First-principles data

β-MnB was studied in r2SCAN, where its ΔH$_{f}$ equals -0.47 eV per atom. Measurements on it find a formation enthalpy of -75.3 kJ/mol (orthorhombic, 298.15 K).

AgMg$_{2}$AlSe$_{4}$ (No. 121) was studied in Boltzmann equation in r2SCAN+rVV10, where its r2SCAN BTE coherent share of κ$_{lat}$ at room temperature equals 3.99 %, its max/min LTC anisotropy at room temperature (DFT-r2SCAN + BTE) equals 1.02, its lowest principal lattice thermal conductivity at room temperature from the phonon Boltzmann equation with r2SCAN force constants equals 2.50 W m-1 K-1, its mean phonon Γ/ω at room temperature (r2SCAN BTE) equals 2.01 %, its orientation-averaged phonon thermal conductivity at room temperature from r²SCAN Boltzmann transport calculations equals 2.53 W m-1 K-1 and its orientationally averaged lattice contribution to the thermal conductivity for a crystallite size of 20 nm at room temperature (vdW-corrected r2SCAN) equals 0.990 W m-1 K-1.

A (110) slab of NbB$_{12}$ (No. 225) was studied in r2SCAN, where its surface energy γ equals 2.28 J/m2.

The (11-20) surface of LaCu2BS4 (P3121) was studied in r2SCAN, where its surface energy γ equals 0.70 J/m2.

CaCo$_{5}$O$_{10}$ (No. 15) (temperature: 300) was studied in r2SCAN+U (remark: without scattering by spins), where its maximum directional κ$_{L}$ at room temperature from the r2SCAN+U phonon Boltzmann transport equation equals 39.61 W m-1 K-1, its average κ$_{L}$ at room temperature without isotope scattering (r2SCAN+U, phonon BTE) equals 22.51 W m-1 K-1, its BTE-calculated LTC along the a axis at room temperature using r2SCAN+U equals 3.25 W m-1 K-1, its lattice contribution to the thermal conductivity along b at room temperature (Peierls–Boltzmann equation, r2SCAN with a Hubbard U correction) equals 24.96 W m-1 K-1 and its c-axis lattice thermal conductivity at room temperature from the Boltzmann transport equation with r2SCAN+U equals 39.61 W m-1 K-1.

Ru3Sn4Sb3 (Im-3m) (temperature: 300, grain: 50) was studied in Boltzmann equation in PET-MAD, on a structure that the potential relaxed and DFT didn't, where its relative weight of the Wigner coherence term in κ$_{lat}$ at room temperature (BTE with an ML interatomic potential) equals 8.69 %, its relative contribution of four-phonon processes to the scattering of heat-carrying modes at room temperature, from the Boltzmann transport equation with a machine-learned potential equals 4.7 %, its κ-weighted median phonon MFP (MLIP, BTE, 300 K) equals 36.7 nm, its lattice thermal conductivity along the a axis at room temperature from the Boltzmann transport equation with a machine learning interatomic potential equals 3.20 W m-1 K-1, its lattice contribution to the thermal conductivity along b at room temperature (Boltzmann transport, ML interatomic potential) equals 3.20 W m-1 K-1 and its c-axis phonon thermal conductivity κ$_{ph}$ at room temperature (Boltzmann transport equation, MLFF) equals 3.20 W m-1 K-1.

Within r2SCAN, a (0001) slab of Pt$_{3}$B$_{2}$ (No. 167) is found to have a surface energy γ of 1.56 J/m2.

Within HSE06, Th$_{4}$TiGe$_{4}$MoN$_{14}$ (No. 1) is found to have a volume of 14.2 Å³/atom.

Within a learned potential, harmonic, on a structure that the potential relaxed and DFT didn't, NaPbMgInSe$_{4}$ (No. 74) is found to have a lowest zone-center optical phonon frequency (MLIP, imaginary shown as negative) of 29 1/cm, a ML-potential frequency of the top Gamma-point phonon excluding the LO shift of 240 1/cm, a lowest cell-doubling zone-boundary phonon frequency (MLIP, imaginary modes shown as negative) of 33 1/cm, a frequency of the most unstable phonon mode with a machine-learned interatomic potential (negative, or 0 if all modes are stable) of 0 1/cm, a highest phonon frequency from a machine-learned interatomic potential of 262 1/cm and a mean phonon frequency ⟨ω⟩ (MLIP) of 127 1/cm.

Within r2SCAN+rVV10, BaCeSb$_{2}$ (No. 166) is found to have a ΔH$_{f}$ of -1.21 eV per atom.

PtGeS (No. 29) (carriers: electrons) was studied in HSE06 with spin-orbit coupling where it matters, over all directions, where its m$_{e}$* equals 0.27 m_0.

BeP$_{2}$ (No. 14) (carriers: electrons) was studied in full matrix elements in PBEsol, on HSE06's bands, where its μ$_{n}$ computed using full matrix elements equals 420 cm²/(V s).

HgAl2Te4 (I-4) (carriers: both) was studied in HSE06, where its smallest HSE06 direct gap between the first and second conduction bands near the band edge equals 0.76 eV, its HSE06 minimum same-k energy spacing from the lowest conduction band to the next near the conduction band minimum (up to 5 eV) equals 0.76 eV, its hole mass m$_{h}$ along the lowest-mass direction with the HSE06 hybrid functional equals 0.43 m_0, its HSE06 hole effective mass along the heaviest direction equals 0.70 m_0, its HSE06 density-of-states hole mass m$_{dh}$ equals 0.40 m_0 and its assured m*$_{DOS}$,h (HSE06) equals 0.40 m_0.

Ti$_{5}$HgB$_{8}$ (No. 47) was studied in r2SCAN, where its ΔH$_{f}$ equals -0.93 eV per atom.

A (021) slab of CsRb$_{8}$AuO (No. 63) was studied in r2SCAN (remark: perhaps lowered by a distortion), where its surface energy γ equals 0.10 J/m2.

SrScSi (No. 129) was studied in PBEsol, where its G equals 22 GPa and its Young modulus equals 57 GPa.

Bi$_{8}$Te$_{9}$ (No. 166) was studied in r2SCAN+rVV10, where its ΔH$_{f}$ equals -0.24 eV per atom. In experiments on it, the formation enthalpy is -286.9 kJ/mol (powder, 298 K, EMF of concentration cells).

Sn$_{2}$Te$_{5}$ (No. 166) was studied in vdW-DF-cx, where its ρ$_{calc}$ equals 6.57 g cm⁻³ and its DOS at E$_{F}$ equals 0.182 per eV per atom.

Within r2SCAN+rVV10, IrCdBi (No. 216) is found to have a G of 27 GPa and a Young modulus of 76 GPa.

ordered Hf$_{0.5}$Ti$_{0.5}$Nb$_{2}$O$_{4}$N$_{2}$ (No. 7) was studied in Meep, on r2SCAN with the gap of HSE06, where its flat-lens zone efficiency at λ = 532 nm equals 80 %.

AcMoO$_{3}$ (No. 62) was studied in r2SCAN+U, where its net spin moment equals 0.00 μ_B/atom.

PtTiO4 (Cmmm) (temperature: 300) was studied in Boltzmann equation in r2SCAN+U, where its average lattice thermal conductivity at room temperature (r2SCAN+U) equals 28.7 W m-1 K-1, its lattice thermal conductivity along the least conductive direction at room temperature (BTE, r2SCAN+U) equals 18.44 W m-1 K-1, its lattice thermal conductivity anisotropy κ$_{max}$/κ$_{min}$ at room temperature (r2SCAN+U, BTE) equals 2.63, its average phonon linewidth-to-frequency ratio at room temperature from the Boltzmann transport equation with r2SCAN+U equals 1.84 % and its proportion of κ$_{lat}$ due to intermode phonon tunnelling at room temperature (Boltzmann transport, r²SCAN+U) equals 1.34 %.

Within r2SCAN, CdScInO4 (Pnma) is found to have a ΔH$_{f}$ of -2.33 eV per atom.

Within r2SCAN+rVV10, K11In(PO4)4 (P1) is found to have a G of 15 GPa and a Young modulus of 41 GPa.

A (310) slab of Ac$_{4}$InTe$_{3}$ (No. 221) was studied in r2SCAN+rVV10, where its surface energy γ equals 0.81 J/m2.

MnIn$_{2}$O$_{4}$ (No. 227) was studied in r2SCAN, where its highest magnetic moment on any atom equals 4.09 μ_B, its magnetisation μ$_{0M}$ equals 0.00 T and its energy advantage of parallel spin alignment over the best alternative arrangement equals -16 meV per magnetic atom.

Within r2SCAN, C14 SrMg$_{2}$ (No. 194) is found to have a TD-DFT reflectivity R at λ = 58.4 nm of 0.30 %, a TD-DFT reflectivity R at λ = 30.4 nm of 0.15 %, an attenuation length at a wavelength of 58.4 nm from time-dependent DFT of 42.5 nm and an attenuation length at a wavelength of 30.4 nm from time-dependent DFT of 74.4 nm.

Within Boltzmann equation in r2SCAN, AlMo(BO3)2 (R-3) (temperature: 300) (remark: without scattering by spins) is found to have an average lattice thermal conductivity at room temperature (r2SCAN) of 31.4 W m-1 K-1, a lowest principal lattice thermal conductivity at room temperature from the phonon Boltzmann equation with r2SCAN force constants of 25.86 W m-1 K-1 and a max/min LTC anisotropy at room temperature (DFT-r2SCAN + BTE) of 1.32.

MoRuIrB6 (Ama2) was studied in r2SCAN, where its ρ$_{calc}$ equals 9.20 g cm⁻³, its energy relative to competing phases equals -6 meV/atom, its E$_{coh}$ per atom equals 6.57 eV per atom and its DOS at E$_{F}$ equals 0.26 per eV per atom.

Within Ziman's formula (on r2SCAN's electron-phonon coupling, with PBEsol's spin-orbit correction), HfSi$_{2}$ (No. 70) (spin-orbit: if heavy) is found to have a r2SCAN phonon-limited temperature coefficient of resistivity α at room temperature with any correction for spin-orbit coupling of 0.393 % per K.

The (0001) surface of Y3Ta3OsIr4PtSb6 (P-62m) was studied in r2SCAN, where its surface energy γ equals 1.06 J/m2.

Within Meep, on r2SCAN, Hf4Pd3Se (Amm2) is found to have a WGP ER (λ = 248 nm) of 32.0 dB and a transmission of the wire grid at 248 nm of 45 %.